Calculated properties

Na in Im-3m (+4.5% shear strain between [110] and [001]) was studied in DFT (PBEsol), where its density of states within about 0.2 eV of the Fermi level equals 0.460 states/eV per atom, its mean Fermi velocity equals 10.69 10⁵ m/s, its Drude plasma energy (mean over directions) equals 6.040 eV, its resistivity times mean free path, ρλ (mean over directions) equals 13.93 10⁻¹⁶ Ω m², its energy relative to the unstrained cell equals 0.698 meV/atom and its shear stress equals 0.207 GPa. In the lab, unstrained Na (Im-3m) shows a plasma energy of 5.7 eV (by fitting optical data).
Cr3Si-type V3Ge (on the lattice of V3Si) was studied in DFT-LDA, where its density of states within about 0.2 eV of the Fermi level equals 1.475 states/eV per atom and its largest spin moment on one atom equals 0.000 μB.
Within r2SCAN meta-GGA, NaSnSi in P4/nmm (on the lattice of NaAlSi) is found to have a density of states within about 0.2 eV of the Fermi level of 0.411 states/eV per atom, a Drude plasma energy (mean over directions) of 5.481 eV, a Drude plasma energy (in the basal plane) of 6.083 eV, a Drude plasma energy (along c) of 4.013 eV, a resistivity times mean free path, ρλ (mean over directions) of 13.45 10⁻¹⁶ Ω m² and a resistivity times mean free path, ρλ (in the basal plane) of 11.38 10⁻¹⁶ Ω m².
Within r2SCAN meta-GGA, SrPd2Ge2 in I4/mmm (on the lattice of CaPd2Ge2) is found to have a density of states within about 0.2 eV of the Fermi level of 0.536 states/eV per atom.